Calculated properties

In experiments on Fe3C (Pnma), a = 5.09 Å (oP16, on the paper's own axes). When cementite (Fe₃C) (Pnma, orthorhombic) is calculated with rev-vdW-DF2, the a-axis lattice constant is 4.987 Å, the lattice parameter b is 6.692 Å and the cell length c is 4.442 Å. As measured, Tl6SeI4 (P4/mnc) has a volume of 37.04 Å³/atom (diffraction). When Tl6SeI4 (P4/mnc) is calculated with HSE06, the V/N is 40.9 Å^3/atom. When IrSi3 (P63mc) is calculated with B3LYP, the magnetic moment per atom is 0.00 μB/atom. When 9R-BaRuO3 (R-3m) is calculated with B3LYP, the theoretical E_gap is 0.76 eV. Experimentally, Si (Fd-3m) has a = 5.431 Å (diamond cubic, 300 K). When diamond cubic Si is calculated with PBEsol, the a-axis lattice constant is 5.437 Å. Experimentally, Cs4PbBr6 (R-3c) has a highest zone-centre phonon of 126 cm⁻¹ (film, Raman spectroscopy). When zero-dimensional perovskite Cs₄PbBr₆ is calculated with PBEsol (remark: without LO-TO splitting), the highest optical phonon frequency at Γ is 122 cm-1. When CsCl-type TmCd (Pm-3m) is calculated with OFR2, the bulk modulus K is 69 GPa. In the lab, LiGaS2 (Pna21) shows a = 6.516, b = 7.864, c = 6.221 Å (powder X-ray diffraction, on the paper's own axes). We ran rev-vdW-DF2 on LiGaS₂ (Pna2₁, orthorhombic) and found that its a-axis lattice constant is 6.550 Å, its lattice parameter b is 7.852 Å and its cell length c is 6.261 Å. When zircon-type YAsO₄ (I4₁/amd, tetragonal) is calculated with B3LYP, the E_form is -2.58 eV per atom. In experiments on Ba2InSbSe5 (Cmc21), the volume is 29.56 Å³/atom (153 K, diffraction). We ran HSEsol on Ba₂InSbSe₅ (Cmc2₁, orthorhombic) and found that its V/N is 29.3 Å^3/atom. When ReCl3 (R-3m) is measured, a = 10.27, c = 20.37 Å. When ReCl₃ (R3̄m, rhombohedral) is calculated with PBE (remark: it relaxed far from the starting structure), the a-axis lattice constant is 10.339 Å and the cell length c is 24.894 Å. We ran r2SCAN+D3 on Ag2MoO4 (Fd-3m) (remark: D3 may have made this false) and found that its ε_∞ is 4.90. We ran RPBE on Sr(OH)₂ (Pnma, orthorhombic) (remark: it relaxed far from the starting structure) and found that its V/N is 15.0 Å^3/atom. When FePt3 (Pm-3m) is measured, the formation enthalpy is -82.78 kJ/mol (high-temperature direct synthesis calorimetry). When L12 FePt3 (Pm-3m) is calculated with BEEF-vdW, with its ensemble's spread, the E_form is -0.21 eV per atom. When BaFeF₄ (Cmc2₁, orthorhombic) is calculated with B3LYP, the theoretical direct gap E_g^dir is 4.10 eV. When CuCd(SeO3)2 (P21/c) is calculated with BLYP (remark: it relaxed far from the starting structure), the theoretical E_gap is 0.99 eV. When K₃CdB₅O₁₀ (P2₁/c, monoclinic) is calculated with r2SCAN+D3, the E_form is -2.43 eV per atom. Experiment gives Sr5Nb4O15 (P-3c1) a volume of 13.30 Å³/atom (293 K, diffraction). When Sr₅Nb₄O₁₅ (P3̄c1, trigonal) is calculated with HSE06+D3, the V/N is 12.9 Å^3/atom. We ran HSEsol on Li₂GeO₃ (Cmc2₁, orthorhombic) (remark: without LO-TO splitting) and found that its highest optical phonon frequency at Γ is 833 cm-1. In experiments on NiPS3 (C2/m), the ordered moment is 1.05 μB (monoclinic layered honeycomb, for Ni, quoted from earlier experiment). We ran PBEsol on NiPS₃ (C2/m, monoclinic) and found that its spin contribution to the Ni magnetic moment is 1.01 Bohr magnetons. We ran B3LYP on B2 TmAu and found that its E_form is -0.99 eV per atom. Measurements on Ga2Se3 (cubic, F-43m) find a formation enthalpy of -408.8 kJ/mol (298 K). When β-Ga₂Se₃ (Cc, monoclinic) is calculated with PBEsol, the E_form is -0.56 eV per atom. Measurements on Ni2HfAl (Fm-3m) find a = 6.08 Å. When L21 Ni₂HfAl is calculated with LDA, the a-axis lattice constant is 5.962 Å. Experimentally, LaRu4P12 (Im-3) has a bulk modulus of 172 GPa (powder, high-pressure synchrotron XRD). When filled skutterudite LaRu₄P₁₂ is calculated with r2SCAN+rVV10, the bulk modulus K is 178 GPa. Measurements on RuS2 (Pa-3) find a smallest direct gap of 1.85 eV. When pyrite-type RuS₂ (single point on the r2SCAN geometry) is calculated with HISS, the theoretical direct gap E_g^dir is 2.52 eV. When SrHfO₃ (Pnma, orthorhombic) is calculated with optB88-vdW, the V/N is 13.8 Å^3/atom. When monoclinic ZnWO₄ (single point on the r2SCAN geometry) is calculated with G0W0 from r2SCAN, the theoretical direct gap E_g^dir is 4.67 eV. In the lab, Dy3Ga5O12 (Ia-3d) shows a = 12.32 Å (garnet). We ran r2SCAN0 on Dy₃Ga₅O₁₂ (Ia3̄d, cubic) and found that its a-axis lattice constant is 12.197 Å. Experiment gives KSb5S8 (Pc) an optical gap of 1.82 eV (crystalline). We ran G0W0 from r2SCAN, plus r2SCAN's shift by spin-orbit coupling on KSb5S8 (Pc) (on the r2SCAN+rVV10 structure) and found that its theoretical direct gap E_g^dir is 2.30 eV. Experiment gives CaV2O6 (C2/m) a static permittivity of 10.2 (ceramic, microwave frequency). When CaV₂O₆ (C2/m, monoclinic) is calculated with revPBE+D3 (remark: it relaxed far from the starting structure), the ε_s is 19.5. Experimentally, CsBiGeS4 (monoclinic) has a band gap of 2.28 eV. We ran HSEsol on CsBiGeS₄ (P2₁/c, monoclinic) and found that its theoretical E_gap is 2.63 eV. We ran r2SCAN on A15 Zr₃Au and found that its E_form is -0.37 eV per atom.